Q: What does r2SCAN+D4 give for demicheleite-(Cl) (bismuth sulfochloride)?
A: The computed smallest direct gap is 2.173 eV.
In the lab, it shows a band gap of 1.89 eV (SbSI type).

Q: What does PBE give for PbCdS2 (Pmn21)?
A: The mass per unit volume is 5.856 g cm⁻³, the mean distance to the closest neighbouring atom is 2.630 Å, the unit-cell parameter a is 4.256 Å, the b-axis length is 10.81 Å and the S-site bond distance averaged over the first neighbor shell is 2.921 Å.

Q: What does LDA give for MgCdZnO3 (Cm) (+1% isotropic strain within the (001) plane)?
A: The E_strained − E_unstrained is 1.102 meV per atom and the direction-averaged in-plane stress σip (positive for tension) is 1.363 GPa.

Task: estimate the r2SCAN result for Al5BN3P3 (Cm) (at a pressure of 12 GPa).
Answer: density of states within about 0.4 eV of the Fermi energy 0.133 states/eV per atom

Task: estimate the LDA result for B2 lanthanum monotelluride.
Answer: bulk modulus 70 GPa
Experimentally, LaTe (Fm-3m) has a bulk modulus of 60.6 GPa.

Q: What does PBEsol give for PrN (praseodymium nitride) (Fm-3m) (+0.5% isotropic strain within the (001) plane)?
A: The total magnetic moment per atom is 0.92 μB per atom.

Q: What does WC give for Pd3AlPb2Br2 (Imm2) (at a pressure of 4.5 GPa)?
A: The density of states within about 0.2 eV of the Fermi energy is 0.351 states/eV per atom.

Task: estimate the HSE03 result for TiO2 (titanium dioxide) (P3221) (keeping the SnO2 lattice).
Answer: computed E_gap 4.92 eV
In the lab, unstrained TiO2 (anatase, I41/amd) shows a band gap of 3.2 eV.

Q: What does SevenNet-0 (machine-learned potential) give for Y2CoAl8 (P4/mmm) (remark: without LO-TO splitting)?
A: The highest phonon wavenumber at q = 0 (without LO–TO splitting) is 318 1/cm.

Q: What does r2SCAN give for Cr5FeSe3Te3 (P3m1)?
A: The total magnetic moment per atom is 1.79 μB per atom.

Q: What does revPBE give for Cu3Au-type Pt3In?
A: The cell volume per atom is 16.8 Å3/atom.
As measured, Pt3In (Pm-3m) has a volume of 15.86 Å³/atom (diffraction).

Q: What does r2SCAN give for Ti2Si3C5 (R3m) (+1.2% biaxial strain in the (0001) plane) (remark: doubtful)?
A: The hole eff. mass (directional harmonic avg.) is 2.156 m₀.

Q: What does PBEsol give for AgRu3 (Pm-3m)?
A: The cell volume per atom is 14.1 Å3/atom.

Task: estimate the r2SCAN result for Pb4C3Ge (P-43m).
Answer: Poisson's ratio νH in the Hill approximation 0.280, longitudinal sound velocity vl (polycrystalline) 3.670 km s⁻¹, polycrystalline shear wave velocity 2.030 km s⁻¹ and Debye temperature from elastic constants 241.2 K

Task: estimate the PBE result for Nb2Ni3Si (P63/mmc).
Answer: unit-cell parameter a 4.864 Å and cell parameter along the c axis 7.694 Å

Q: What does PBE give for HfZr3O8 (Pmmm)?
A: The longest O–neighbour distance in the first coordination sphere is 2.211 Å.

Task: estimate the HSEsol result for Ba2AlTaO6 (barium aluminum tantalate) (Fm-3m).
Answer: computed E_gap 5.12 eV

Q: What does HSE06 give for an ultrathin sheet of Bi2Se3 (bismuth selenide)?
A: The computed smallest direct gap is 1.795 eV.

Q: What does PBE give for HfZrO4 (HZO) (P21/m)?
A: The smallest first-neighbour distance of hafnium is 2.063 Å and the longest Hf–neighbour distance in the first coordination sphere is 2.068 Å.

Task: estimate the r2SCAN result for Ba3Ti2SnO9 (Cmmm) (at 10 GPa).
Answer: computed E_gap 2.86 eV

Q: What does LDA give for In2AlSbAs2 (I-4m2) (-3% biaxial strain in the (001) plane) (remark: without LO-TO splitting)?
A: The highest phonon wavenumber at q = 0 (without LO–TO splitting) is 353 1/cm.

Q: What does MACE-MPA-0+D3(BJ) (machine-learned potential) give for BaCaTi2O6 (I4mm) (remark: doubtful: it relaxed to a cell whose proportions differ from the given one's by over 8%; without LO-TO splitting)?
A: The highest phonon wavenumber at q = 0 (without LO–TO splitting) is 814 1/cm.

Task: estimate the LDA result for MnP-type iron arsenide (remark: doubtful).
Answer: density of states within about 0.2 eV of the Fermi energy 0.502 states/eV per atom

Task: estimate the PBE result for InGaO3 (P63/mmc).
Answer: computed smallest direct gap 1.546 eV
When InGaO3 (β-Ga2O3 type, C2/m) is measured, the band gap is 3.3 eV (approximate).

Q: What does HSE06 give for CrNbS4 (Cmmm) (spins alternating (110) planes)?
A: The total magnetic moment per atom is 0.00 μB per atom.

Task: estimate the Stillinger-Weber (force field) result for Cd4TeS3 (P-43m) (+0.8% [111] uniaxial strain).
Answer: E_strained − E_unstrained 0.501 meV per atom and uniaxial stress σ (positive in tension) 0.752 GPa

Q: What does PBEsol give for trigonal tellurium (-1.5% [11-20] uniaxial strain)?
A: The computed E_gap is 0.00 eV.
In the lab, unstrained Te (P3221) shows a band gap of 0.33 eV.

Task: estimate the LDA result for diamond cubic Si (Fd-3m) (at 1.5 GPa).
Answer: VRH shear modulus G 63.49 GPa, Young's modulus (Voigt–Reuss–Hill average) 158.0 GPa, elastic tensor component C11 167.2 GPa, elastic tensor component C12 70.81 GPa and elastic tensor component C44 76.32 GPa
In the lab, Si (Fd-3m) at ambient pressure shows a Young's modulus of 160 GPa (300 K, nominal value), a C11 of 165.78 GPa (single crystal, 298 K) and a C12 of 64 GPa (single crystal, 300 K). In the lab, Si (cubic, Fd-3m) at ambient pressure shows a C44 of 79.6 GPa (single crystal, 298 K). In the lab, Si (diamond, Fd-3m) at ambient pressure shows a shear modulus of 67 GPa (298 K, in the (111) plane).

Q: What does PBE give for a sheet of NbPtS4 (remark: doubtful: the average over energy may be far from the value at the Fermi level itself, and can even change the other way)?
A: The density of states within about 0.2 eV of the Fermi energy is 0.597 states/eV per atom.

Q: What does PBEsol give for bixbyite indium oxide (Ia-3) (remark: doubtful: it includes the strain energy of another functional's geometry)?
A: The ΔHf is -1.68 eV per atom.
Experiment gives In2O3 (Ia-3) a formation enthalpy of -925.79 kJ/mol (cubic, 298.15 K).

Q: What does LDA give for hexagonal diamond tin (P63/mmc)?
A: The mass per unit volume is 5.824 g cm⁻³, the mean distance to the closest neighbouring atom is 2.798 Å, the unit-cell parameter a is 4.566 Å, the cell parameter along the c axis is 7.500 Å and the mean distance between the tin site and the 4 closest atoms is 2.801 Å.
Experimentally, Sn (white tin, I41/amd) has a density of 7.28 g/cm³ (293 K).

Q: What does r2SCAN give for BaPbTi2O6 (P4/mmm) (keeping the BaPbSn2O6 lattice)?
A: The computed E_gap is 2.00 eV.